Simulation summary

With BLYP, we obtain for Co2IrSi3 [P4/mmm] a density of states within about 0.2 eV of the Fermi level of 0.672 states/eV per atom.

Calculations on ZrSiC2 [P63mc] with PET-OMAD-S (machine-learned potential) yield a shear modulus (Hill average) of 53.48 GPa, a Young's modulus (Hill average) of 144.2 GPa, an elastic constant C11 of 266.2 GPa, an elastic constant C12 of 82.21 GPa, an elastic constant C13 of 117.0 GPa and an elastic constant C33 of 255.5 GPa.

Calculations on Nb4CN [P-3m1] with BEEF-vdW yield a volume of 14.0 Å³/atom.

Calculations on MnO [R3m] with r2SCAN yield a volume of 12.9 Å³/atom. Measurements on MnO (Fm-3m) find a volume of 10.98 Å³/atom (diffraction).

Calculations on Ruddlesden–Popper Sr3Ti2O7 with PBEsol yield an elastic constant C33 of 272.0 GPa, an elastic constant C44 of 79.40 GPa, a Poisson's ratio (Hill average) of 0.253, a longitudinal speed of sound in a polycrystal of 7.308 km/s, a transverse speed of sound in a polycrystal of 4.201 km/s and an elastic Debye temperature of 594.3 K.

Calculations on ZnScTlSSe3 [P1] with SevenNet-l3i5 (machine-learned potential) yield a formation energy of -0.77 eV/atom.

Calculations on AlCoB [P4/nmm] with LDA yield a density of states within about 0.2 eV of the Fermi level of 0.424 states/eV per atom.

Calculations on baddeleyite-type TiO2 [P21/c] (-1.5% biaxial strain in the (001) plane) with HSE06 yield a calculated band gap of 3.89 eV. Measurements on unstrained TiO2 (phase not stated) find a band gap of 3.0 eV (298 K).

With r2SCAN, we obtain for Au3AgZn4 [R-3m] (at 10 GPa) a volume of 14.6 Å³/atom.

With PBEsol, we obtain for Ba2CdH6 [Fm-3m] a calculated band gap of 1.44 eV.

Calculations on CsCuTe [P63/mmc] with PET-OMat-S+D3(BJ) (machine-learned potential) yield a formation energy of -0.51 eV/atom.

Calculations on Ti4RuAlC2 [P-6m2] with PET-OMat-S (machine-learned potential) yield a shear modulus (Hill average) of 68.32 GPa, a Young's modulus (Hill average) of 179.5 GPa, an elastic constant C11 of 286.7 GPa, an elastic constant C12 of 101.0 GPa, an elastic constant C13 of 88.12 GPa and an elastic constant C33 of 320.1 GPa.

With PBEsol, we obtain for Sr2IrH5 [I4mm] a calculated smallest direct gap of 0.665 eV.

Calculations on Lu2PtPd [Fm-3m] with HSE06 yield a density of states within about 0.2 eV of the Fermi level of 0.416 states/eV per atom.

Calculations on AgAuAl2O4 [P-6m2] (+1% uniaxial strain along [0001]) with PBEsol yield an energy relative to the unstrained cell of 1.470 meV/atom and a uniaxial stress, positive in tension of 4.492 GPa.

With DD-r2SCANH, we obtain for KO2Cl [C2/c] a calculated band gap of 7.63 eV.

With MACE-MPA-0 (machine-learned potential), we obtain for MgRhPdZn [F-43m] a bulk modulus of 124 GPa.

Calculations on CaBiAlO4 [C2/m] with r2SCAN yield a highest zone-centre vibration of the computed cell of 777.7 cm⁻¹.

With LDA, we obtain for NbCo2Cu [Fm-3m] a volume of 11.7 Å³/atom.

With HSE06, we obtain for CsRbLi4As2 [Pmm2] a lattice constant a of 4.472 Å, a lattice constant b of 7.034 Å, a lattice constant c of 6.623 Å, a density of 3.156 g/cm³, a mean distance to the nearest neighbour of 2.821 Å and a mean distance from As to its 6 nearest neighbours of 2.610 Å.

With r2SCAN, we obtain for Mn2FeGa [F-43m] (-2% biaxial strain in the (001) plane) a lowest optical phonon at the zone centre (negative if imaginary) of 196.9 cm⁻¹.

Calculations on CsZnAs [P-6m2] with vdW-DF3-opt2 (remark: doubtful: the gap is so narrow that the bands may be inverted) yield an electron effective mass of 0.04 m_e.

Calculations on Al4NAs3 [Amm2] (+1.5% biaxial strain in the (001) plane) with HSE06 (remark: doubtful) yield a calculated smallest direct gap of 0.238 eV.

With r2SCAN, we obtain for Fe2Sb2O7 [C2/m] (remark: not the ground state) a density of states within about 0.4 eV of the Fermi level of 0.241 states/eV per atom, a spin polarisation near the Fermi level of -85.81 %, a shear modulus (Hill average) of 25.95 GPa, a Young's modulus (Hill average) of 70.53 GPa, a largest spin moment on one atom of 3.607 μB and a Poisson's ratio (Hill average) of 0.359.

With MS2, we obtain for LaZnGe [P6/mmm] a formation energy of -0.55 eV/atom.

Calculations on AcKSe2 [R-3m] (-3% biaxial strain in the (0001) plane, other dimensions held) with HSE06 yield a calculated smallest direct gap of 3.376 eV.

Calculations on BCl3 [P63/m] (at 4 GPa) with HSE06+BSE yield a binding energy of the lowest direct exciton of 2.397 eV, an energy of the lowest bright exciton of 5.131 eV and a refractive index at 589 nm with excitons of 1.910.

With r2SCAN, we obtain for PbCd2S3 [Imm2] (+3% uniaxial strain along [001]) a volume of 28.5 Å³/atom.

Calculations on In5AlAs3Bi3 [P3m1] (-2% uniaxial strain along [11-20]) with r2SCAN (remark: without LO-TO splitting) yield a highest zone-center phonon of 342 cm-1.

With BEEF-vdW, we obtain for KSnH [Ama2] (remark: without LO-TO splitting) a highest zone-center phonon of 1409 cm-1.

Calculations on Ga3BN3As [P3m1] with r2SCAN+SOC yield a volume of 12.0 Å³/atom.

Calculations on ordered Mg0.5Hg0.5O [R-3m] (-1.2% uniaxial strain along [0001]) with r2SCAN (remark: doubtful: two programs disagree under PBEsol) yield a shortest distance from O to its first shell of neighbours of 1.985 Å.